When Ni4GeSi (space group P-6) is calculated with DFT-PBEsol, the energy of formation is -0.5 eV per atom. When PbTiO2Se (space group P4mm) is calculated with DFT-PBEsol, the density is 6.979 g/cm³, the mean distance to the nearest neighbour is 2.165 Å, the lattice constant a is 3.817 Å, the lattice constant c is 5.977 Å and the mean distance from the Se site to its first shell of neighbours is 2.385 Å. We ran DFT-PBEsol on SnGe4SSe4 (space group C2/m) and found that its volume is 22 Å³ per atom. We ran DFT-PBEsol on LiAlHf2O6 (space group Pmm2) and found that its energy of formation is -3.0 eV per atom. We ran DFT-PBE on ScInN2 (space group C2/m) and found that its shortest distance from Sc to its first shell of neighbours is 2.247 Å and its longest distance from Sc to its first shell of neighbours is 2.323 Å. We ran PET-MAD-S 1.6+D3(BJ) (machine-learned potential) on Ga2SeS (space group P-6m2) (-2.4% [11-20] uniaxial strain) and found that its volume is 22 Å³ per atom. When TiIn3O6 (space group R3) (under uniaxial strain of +3.6% in the [11-20] direction, other dimensions fixed) is calculated with SevenNet-l3i5 (machine-learned potential), the energy relative to the unstrained cell is 10.87 meV/atom and the uniaxial stress, positive in tension is 7.289 GPa. We ran PET-OMAD-S (machine-learned potential) on antifluorite Mg2Ge (space group Fm-3m) (remark: without LO-TO splitting) and found that its top optical phonon is 249 cm⁻¹. When anti-CdI2-type tantalum hemicarbide (biaxial ε∥ = +1%, (0001) plane) is calculated with DFT-PBE, the volume is 14 Å³ per atom. In the lab, unstrained Ta2C (P-3m1) shows a volume of 13.77 Å³/atom (293 K, diffraction). When Ru3Ir (space group Pmm2) is calculated with LAK, the density of states within about 0.2 eV of the Fermi level is 0.849 states/eV per atom. We ran DFT-PBEsol on rock-salt NaCl (space group Fm-3m) (+2% uniaxial strain along [001], other dimensions held) (remark: without LO-TO splitting) and found that its top optical phonon is 173 cm⁻¹. Experimentally, NaCl (Fm-3m) has a highest zone-centre phonon of 164 cm⁻¹ (film, far-infrared transmission). When GaAlO3 (space group R3c) (biaxial ε∥ = -1.6%, (0001) plane) is calculated with MACE-MPA-0 (machine-learned potential), the volume is 9 Å³ per atom. When B2 MnHg is calculated with DFT-PBE (remark: not the ground state), the computed band gap is 0.0 eV. Measurements on it find a band gap of 0 eV (metallic, no gap). We ran DFT-PBE on Ni4B3 (space group C2/c) (biaxial ε∥ = -1.5%, (100) plane) and found that its lattice constant a is 6.459 Å, its lattice constant b is 4.821 Å, its lattice constant c is 7.729 Å, its density is 7.556 g/cm³, its mean distance to the nearest neighbour is 1.971 Å and its shortest distance from B to its first shell of neighbours is 1.867 Å. Experiment gives Ni4B3 (C2/c) a = 6.428, b = 4.88, c = 7.819 Å (crystal structure refinement, on the paper's own axes). Experiment gives unstrained Ni4B3 (monoclinic, C2/c) a density of 7.43 g/cm³ (theoretical density). When gold is calculated with DFT-PBE, the volume is 18 Å³ per atom. In experiments on Au (Fm-3m), the volume is 16.88 Å³/atom (293 K, diffraction). We ran DFT-PBEsol on Ca2TiTaO6 (space group P4/mmm) (under 12 GPa) and found that its lattice constant a is 3.854 Å, its lattice constant c is 7.709 Å, its density is 5.872 g/cm³, its mean distance to the nearest neighbour is 2.050 Å and its mean distance from the Ca site to its 12 nearest neighbours is 2.731 Å. We ran CHGNet 0.3.0 (machine-learned potential) on rhombohedral Al4C3 (space group R-3m) (+3% biaxial strain in the (0001) plane, other dimensions held) and found that its lowest optical phonon at the zone centre (negative if imaginary) is 58.94 cm⁻¹. When CdMnTe2 (space group Cm) (+1.5% uniaxial strain along [010]) is calculated with PET-OMat-S (machine-learned potential), the volume is 34 Å³ per atom. When HfZrCSe (space group R3m) (biaxial ε∥ = -1.2%, (0001) plane) is calculated with DFT-PBE (remark: doubtful: it includes the strain energy of another functional's geometry), the energy relative to the unstrained cell is 13.32 meV/atom. We ran LAK on NbMo2 (space group Fmmm) (on the lattice of WMo2) and found that its density of states within about 0.2 eV of the Fermi level is 0.469 states/eV per atom and its mean Fermi velocity is 8.697 10⁵ m/s. We ran DFT-r2SCAN on InGa3Sb2As2 (space group Amm2) (remark: doubtful: so small a gap may close between the k-points) and found that its computed band gap is 0.0 eV. We ran PBE+D2 on MnTiSe2Br2 (space group Pmm2) and found that its net moment is 0.8 μB per atom. We ran HSE06@PBE on zinc(II) sulfide (space group P6_422) and found that its computed smallest direct gap is 2.575 eV. In experiments on ZnS (cubic, F-43m), the band gap is 3.68 eV (298 K). When caesium hexafluorosilicate (space group Fm-3m) (under 5 GPa) is calculated with DFT-PBE, the volume is 17 Å³ per atom.